Simulation summary

orthorhombic titanium molybdenum silicide (Ti₃Mo₃Si₄) (Amm2)
functional: HISS
theoretical energy band gap: 0.0 eV

rhombohedral ScSbCo₂O₆ (R3)
functional: HSE06
remark: not the ground state
electron effective mass: 0.62 m0

orthorhombic Hg₃CdS₂Se₂ (Cmm2), at the lattice parameters of Hg₃ZnS₂Se₂
functional: B1WC
remark: doubtful: the gap is so narrow that the bands may be crossed or inverted
theoretical E_g^dir: 0.124 eV

Ca2CoO3 (Immm)
functional: HSE06
net magnetic moment μ: 0.2 μB per atom

cubic strontium indium oxide (SrInO₃) (Pm3̄m)
functional: PBEsol
density of electronic states g(E) within roughly 0.4 eV on either side of the Fermi level: 0.749 states/eV per atom
largest normal-mode wavenumber at the simulation cell's Brillouin-zone center: 704.1 1/cm

ceria (CeO2) (Fm-3m), +1.5% biaxial strain in the (111) plane, other dimensions held
functional: PET-OMat-S+D3(BJ) (machine-learned potential)
strain energy: 7.130 meV per atom
direction-averaged in-plane stress σ_ip (positive for tension): 5.470 GPa

r-BN
functional: r2SCAN+rVV10
remark: without LO-TO splitting
maximum zone-center phonon frequency (no LO-TO splitting): 1364 1/cm
measured: highest zone-centre phonon = 1366 cm⁻¹ (rhombohedral, ABC stacking, powder, Raman spectroscopy)

hexagonal cesium potassium lanthanum oxide (CsKLa₂O₄) (P6̄m2)
functional: DD-RSH-CAM
theoretical E_g^dir: 5.785 eV

cubic Zr-In-Ga compound Zr₆InGa (Pm3̄)
functional: rev-vdW-DF2
atomic volume: 21 Å³ per atom

tetragonal Y-Co-Al compound YCoAl₅ (P4/mmm), +2% uniaxial strain parallel to [100]
functional: r²SCAN
unit cell dimension c: 6.808 angstrom
mass density: 3.879 g cm⁻³
avg. NN distance r_NN: 2.609 angstrom
shortest Al nearest-neighbour distance: 2.445 angstrom
largest Al–ligand distance in the first coordination shell: 3.011 angstrom
mean strain normal to the load axis: -0.299 %

rhombohedral Sc-Co-Ga compound Sc₂Co₃Ga (R3̄m)
functional: LDA
remark: without LO-TO splitting
maximum zone-center phonon frequency (no LO-TO splitting): 370 1/cm

rhombohedral hafnium zirconium selenide (Hf₂ZrSe₆) (R3̄)
functional: rVV10
theoretical energy band gap: 0.3 eV

rhombohedral Sn₂Ge₂SSe₃ (R3m)
functional: MACE-MPA-0 (machine-learned potential)
formation energy: -0.3 eV/atom

monoclinic B₅P₂AsBi₂ (C2)
functional: AFQMC
cohesion energy: 4.372 eV/atom

rhombohedral CdZn₃S₃Se (R3m)
functional: Stillinger-Weber (force field)
K_0: 82 GPa

γ-Ge3N4 (Fd-3m), +2% uniaxial strain along [001]
functional: HSE06
theoretical energy band gap: 3.3 eV

monoclinic calcium scandium copper telluride (CaScCuTe₃) (P2₁/m), at the lattice parameters of SrScCuTe₃
functional: r²SCAN
avg. NN distance r_NN: 2.862 angstrom
Ca-site bond length averaged over the 10 nearest neighbours: 3.458 angstrom

tetragonal Al₅PSb₄ (I4̄), ε_biax = -1.2% in the (001) plane
functional: PBEsol
remark: without LO-TO splitting
maximum zone-center phonon frequency (no LO-TO splitting): 398 1/cm

trigonal Sc-Zn-Ga compound Sc₃Zn₂Ga (P3̄m1), ε_biax = -0.8% in the (0001) plane
functional: PET-OMat-S (machine-learned potential)
atomic volume: 19 Å³ per atom

orthorhombic CS₂ (Cmce), at 6 GPa
functional: rVV10
remark: without LO-TO splitting
maximum zone-center phonon frequency (no LO-TO splitting): 1512 1/cm
measured: CS2 (Cmce) at ambient pressure: highest zone-centre phonon = 1530 cm⁻¹ (ATR infrared)

Sn2SeTe (Pmm2), on the lattice of Pb2SeTe
functional: r²SCAN
avg. NN distance r_NN: 2.956 angstrom
Sn-site bond length averaged over the 6 nearest neighbours: 3.215 angstrom

hexagonal InFeO₃ (P6₃/mmc), at 12 GPa
functional: r²SCAN
remark: not the ground state
density of electronic states g(E) within roughly 0.2 eV on either side of the Fermi level: 0.182 states/eV per atom
spin polarization near the Fermi level: 59.12 %
maximum local spin moment: 3.957 μB

rhombohedral NiSiO₃ (R3̄), -1.5% uniaxial strain parallel to [0001]
functional: HSE06
theoretical energy band gap: 5.1 eV

SrAuIn (P-1)
functional: HISS
atomic volume: 27 Å³ per atom

rhombohedral Mg₄SnS₄Te (R3m)
functional: r²SCAN
theoretical E_g^dir: 2.216 eV

rhombohedral calcium indium lead bromide (CaIn₂PbBr₆) (R3), uniaxial strain ∥ [0001]: +3%, transverse dimensions constant
functional: HSE06
theoretical E_g^dir: 3.925 eV

trigonal BAl₃SbAs₃ (P3m1)
functional: PET-OMAD-S (machine-learned potential)
remark: without LO-TO splitting
maximum zone-center phonon frequency (no LO-TO splitting): 598 1/cm

orthorhombic Ir-Rh-Pt compound Ir₂RhPt (Pmm2)
functional: PET-OMat-S (machine-learned potential)
K_0: 286 GPa

Ta8Cu (I4/mmm)
functional: r²SCAN
mass density: 16.01 g cm⁻³
avg. NN distance r_NN: 2.807 angstrom
lattice constant a: 9.563 angstrom
unit cell dimension c: 3.428 angstrom
Cu-site bond length averaged over the 14 nearest neighbours: 2.993 angstrom

tetragonal silver mercury gallium sulfide (AgHg₂GaS₄) (I4̄2m), ε_biax = +1% in the (001) plane
functional: LDA
lowest Γ-point phonon frequency excluding acoustic modes (imaginary reported as negative): 28.07 1/cm

monoclinic Mg₃CdO₂S₂ (C2), at the lattice parameters of Mg₃ZnO₂S₂
functional: HSE06
theoretical E_g^dir: 3.234 eV

TlGa3Al2As6 (P3m1)
functional: PBEsol
lowest Γ-point phonon frequency excluding acoustic modes (imaginary reported as negative): 26.81 1/cm